First-principles data

Within rVV10, a two-dimensional crystal of Pd2FeO6 (space group P-31m) (1L) is found to have a largest on-site spin moment of 1.672 Bohr magnetons. Within r2SCAN, lithium manganese phosphate (LiMnPO4) (space group Cmcm) (remark: not the ground state) is found to have a largest on-site spin moment of 4.571 Bohr magnetons. In experiments on LiMnPO4 (Pnma), the ordered moment is 4.29 μB (for Mn). Within r2SCAN, MnCaSrSe3 (space group Cmcm) (remark: not the ground state) is found to have a largest on-site spin moment of 4.326 Bohr magnetons. A neutral hydrogen interstitial in antiperovskite rubidium auride oxide (40 atoms per supercell) was studied in r2SCAN+D3(BJ), where its largest on-site spin moment equals 0.094 Bohr magnetons. Within r2SCAN, the (0001) surface of MnCo3 (space group R-3m) (15.8 Å film) (remark: doubtful: the result may owe much to the strain of another method's geometry) is found to have a largest on-site spin moment of 3.504 Bohr magnetons. Within TM, the (11-20) surface of EuRbS2 (space group R-3m) (4.1 Å slab) is found to have a largest on-site spin moment of 6.151 Bohr magnetons. The (11-20) surface of hexagonal gadolinium oxide (5.6 Å slab) was studied in r2SCAN, where its largest on-site spin moment equals 6.751 Bohr magnetons. Within r2SCAN, rhenium on the germanium site in Ge2N2O (space group Cmc2_1) (doped with 25% rhenium) (remark: doubtful: two programs disagree under PBEsol) is found to have a largest on-site spin moment of 0.468 Bohr magnetons. CeNaSe2 (space group R-3m) was studied in PBEsol+SOC (remark: doubtful: the moment doesn't fit the electron count, so bands are partly filled on this k-mesh), where its largest on-site spin moment equals 0.884 Bohr magnetons and its largest absolute orbital contribution to an atom's magnetic moment equals 0.863 Bohr magnetons. Within PBEsol, a neutral Ni-on-Bi antisite in GdNiBi (space group F-43m) (24-atom cell) is found to have a largest on-site spin moment of 6.975 Bohr magnetons. Ruthenium on the tin site in orthorhombic cadmium stannate (1 out of 4) was studied in HSE06 (remark: doubtful: differences from other cells or methods may come from unequal k-meshes, smearings or other settings), where its largest on-site spin moment equals 1.345 Bohr magnetons. nickel orthosilicate spinel was studied in PBEsol, where its largest on-site spin moment equals 1.577 Bohr magnetons. Experiment gives Ni2SiO4 (Pnma) an ordered moment of 2.03 μB (for Ni, 2 K, neutron powder diffraction). The (100) surface of MnBa2B2O6 (space group C2/m) (12.5 Å slab) was studied in HSE06 (remark: not the ground state), where its largest on-site spin moment equals 4.463 Bohr magnetons. MnBeSe2 (space group P-4m2) was studied in LDA, where its largest on-site spin moment equals 4.132 Bohr magnetons. The neutral chromium vacancy in Cr2FeKO8 (space group C2/m) (36 atoms per supercell) was studied in r2SCAN (remark: not the ground state), where its largest on-site spin moment equals 3.976 Bohr magnetons. MnCrO4 (space group Cmcm) was studied in r2SCAN+rVV10 (remark: not the ground state), where its largest on-site spin moment equals 3.861 Bohr magnetons.